Simulation summary

When rhombohedral ZnPbSeTe [#160] is calculated with PBE, the enthalpy of formation is -0.4 eV per atom.
When orthorhombic SnZrSr$_{2}$O$_{6}$ [#25] (under 6 GPa pressure) is calculated with rigid-ion Morse (force field) (remark: doubtful), the atomic volume is 14 Å^3/atom.
When a freestanding sheet of MoTe$_{2}$ (uniaxially strained in-plane by -1.6%, normal to a shortest lattice vector) is calculated with PBEsol, the nearest-neighbor distance averaged over all atoms is 2.695 Å, the thickness d from the bottommost to the topmost atom is 3.628 Å, the minimum distance from Mo to its nearest neighbors is 2.695 Å, the longest Mo bond length in the first coordination shell is 2.706 Å and the in-plane transverse strain is 0.371 %.
When monoclinic TiZrSi$_{4}$ [#12] (+1% biaxial (010) strain at constant perpendicular cell length) is calculated with TPSS, the density of states within about 0.4 eV of the Fermi energy is 0.315 states/eV per atom.
When orthorhombic CoVSi [#62] is calculated with PBE, the net magnetization is 0.0 μB/atom.
When orthorhombic VNbO$_{4}$ [#65] (uniaxially strained by +2.25% along [001], zero transverse strain) is calculated with WC, the net magnetization is 0.3 μB/atom.
When trigonal BAl$_{2}$As$_{3}$ [#156] is calculated with PBEsol, the elastic stiffness constant C$_{33}$ is 193.1 GPa and the elastic stiffness constant C$_{44}$ is 40.09 GPa.
When monoclinic In$_{2}$GeSiO$_{7}$ [#8] (biaxial ε$_{∥}$ = -3%, (001) plane) is calculated with PBE+rVV10L, the calculated bandgap energy is 2.5 eV.
When ZrSe2 [P-3m1] is calculated with r²SCAN+rVV10, the atomic volume is 26 Å^3/atom.
When Heusler Ru$_{2}$MnSi (+3% biaxial (001) strain at constant perpendicular cell length) is calculated with PBEsol, the calculated bandgap energy is 0.0 eV.
When rhombohedral InSnAu$_{4}$ [#146] (under 8 GPa pressure) is calculated with r²SCAN, the atomic volume is 19 Å^3/atom.
We ran PBEsol on HfNF [F-43m] (-3.6% uniaxial strain along [111], other dimensions held) and found that its calculated direct band gap is 4.225 eV.
When monoclinic CrMo$_{2}$NbN$_{4}$ [#10] is calculated with MACE-MPA-0 (machine-learned potential), the atomic volume is 10 Å^3/atom.
When RuPt [P-6m2] (at 4 GPa) is calculated with PBEsol, the atomic volume is 14 Å^3/atom.
We ran PBE on Al2SiO5 [Cmcm] and found that its atomic volume is 10 Å^3/atom. As measured, Al2SiO5 (P-1) has a volume of 9.19 Å³/atom (diffraction).
We ran LDA on hexagonal WSeTe [#186] (uniaxially strained by +1% along [11-20]) and found that its harmonic average of the effective mass of holes over crystal directions is 0.933 m0.